First-principles data

Q: What does r2SCAN+rVV10 give for LaSi2 [P6/mmm]?
A: The volume per atom is 21.5 Å3/atom.

Task: estimate the PBEsol result for cobalt monosulfide (CoS) [F$\bar{4}$3m, no. 216].
Answer: total magnetic moment per atom 0.00 μB per atom

Q: What does r2SCAN give for CuO$_{2}$Pm [R$\bar{3}$m, no. 166]?
A: The volume per atom is 16.8 Å3/atom.

Q: What does r2SCANh give for AuInO$_{2}$ [R$\bar{3}$m, no. 166]?
A: The volume per atom is 14.6 Å3/atom.

Task: estimate the optB86b-vdW result for germanium monosulfide (GeS) [R3m, no. 160].
Answer: volume per atom 20.3 Å3/atom
Experimentally, GeS (Pnma) has a volume of 20.48 Å³/atom (diffraction).

Q: What does r2SCAN give for Cs$_{2}$Pd$_{9}$Pt$_{4}$Rh$_{2}$Te$_{30}$ [P$\bar{3}$1m, no. 162]?
A: The incompressibility is 46 GPa.

Q: What does HSE06 give for Os$_{2}$P$_{2}$Th [P3$_{2}$21, no. 154]?
A: The calculated min. direct gap is 0.72 eV and the calculated E$_{g}$ (with SOC) is 0.61 eV.

Task: estimate the HSE06 (on a learned potential's structures, which DFT didn't relax again where its forces were small, with any size correction from that potential's own relaxations, and in HSE06's lattice) result for magnesium orthoarsenate (Mg$_{3}$(AsO$_{4}$)$_{2}$) [Cmce, no. 64] (ion: Cu, by: interstitial, charge: 2, directions: 1).
Answer: migration barrier for interstitial Cu²⁺ along the easiest path, by HSE06 1.05 eV

Q: What does the study of a defect (r2SCAN+rVV10, against HSE06's band edges) give for a H$_\text{i}$ center in Pd$_{2}$S$_{3}$ [Pmmn, no. 59]?
A: The E$_{f}$(defect) at E$_{F}$ = (E$_{V}$ + E$_{C}$)/2 for the most favorable chemical potentials is 1.53 eV.

Q: What does r2SCAN+rVV10 give for CsCuPo$_{3}$Th [Pnma, no. 62]?
A: The volume per atom is 37.0 Å3/atom.

Q: What does r2SCAN+rVV10 give for GeS2 [P-3m1]?
A: The incompressibility is 41 GPa.
When GeS2 (amorphous) is measured, the bulk modulus is 13.5 GPa.

Task: estimate the r2SCAN result for LaCoO3 [P63/mmc] (no spin).
Answer: volume per atom 11.1 Å3/atom
In experiments on LaCoO3 (Pm-3m), the volume is 11.15 Å³/atom (diffraction).

Task: estimate the r2SCAN result for the N$_{8}$O$_{2}$Ti$_{9}$ (001) surface [C2/m, no. 12].
Answer: E$_{surf}$ 1.24 J/m²

Q: What does r2SCAN give for the KO$_{12}$Ta$_{2}$Te$_{2}$Tl (211) surface [Imm2, no. 44] (remark: may be polar)?
A: The E$_{surf}$ is 1.19 J/m².

Q: What does r2SCAN give for the (001) surface of Mg7HgCd16Zn8O32 [C2/m]?
A: The E$_{surf}$ is 0.71 J/m².

Task: estimate the r2SCAN result for the (100) surface of Sr2Ni2SiP [Cmc21] (no spin).
Answer: E$_{surf}$ 0.71 J/m²